First-principles data

HSE06 run on Rb2SnBrCl3I2 (space group No. 42) finished: volume = 37 A^3/atom
HISS run on CaScCu2Ga2 (space group No. 164) finished: single-crystal elastic constant C33 = 105.2 GPa, single-crystal elastic constant C44 = 32.49 GPa, Poisson's ratio from the Hill-averaged bulk and shear moduli = 0.209, polycrystalline longitudinal elastic wave velocity vl = 5.064 km/s, transverse sound velocity vt of the polycrystalline aggregate = 3.073 km/s, ΘD (elastic) = 379.8 K
HSE06 run on cubic diamond (C), -1.2% uniaxial deformation along [111] finished: calculated Eg^dir = 6.897 eV; vs experiment: unstrained C (diamond, Fd-3m): smallest direct gap 7.3 eV
rVV10 run on WHfSe3Te (space group No. 156) finished: volume = 24 A^3/atom
r²SCAN run on CoNi2Ga (space group P4/mmm), -1% uniaxial strain along [001] finished: a = 3.624 Å, c lattice constant = 3.444 Å, calculated density = 9.034 g/cm³, average nearest-neighbor distance = 2.500 Å, shortest Ni–neighbor distance in the first coordination shell = 2.500 Å, first-shell Ni bond distance (max.) = 2.562 Å
rVV10 run on CeOHI (space group No. 166) finished: hole effective mass (harmonic mean over directions) = 1.546 m₀, G_VRH = 23.19 GPa, isotropic Young's modulus in the Voigt–Reuss–Hill (VRH) scheme = 59.25 GPa, single-crystal elastic constant C11 = 130.2 GPa, single-crystal elastic constant C12 = 32.61 GPa
rigid-ion Morse (force field) run on theta-Al2O3, +1.6% uniaxial deformation along [100] finished: volume = 9 A^3/atom; vs experiment: unstrained Al2O3 (C2/m): volume 9.37 Å³/atom (diffraction)
GGA-PBEsol run on In2Al5As5P2 (space group R3m) finished: average electron effective mass = 0.34 m₀
LDA run on TiSiC2 (space group No. 115), -1% uniaxial deformation along [110] finished: volume = 11 A^3/atom
r²SCAN run on ZrNbGe2Sb2 (space group P4mm), -1% biaxial strain in the (001) plane finished: a = 3.735 Å, c lattice constant = 8.528 Å, calculated density = 7.994 g/cm³, average nearest-neighbor distance = 2.788 Å, shortest Ge–neighbor distance in the first coordination shell = 2.641 Å, first-shell Ge bond distance (max.) = 2.862 Å
HSE06 run on Ga2AlNSb2 (space group No. 44) finished: formation enthalpy = -0.2 eV atom⁻¹
r2SCAN+D3(BJ) run on MgAg2TiS4 (space group No. 121) finished: average electron effective mass = 1.28 m₀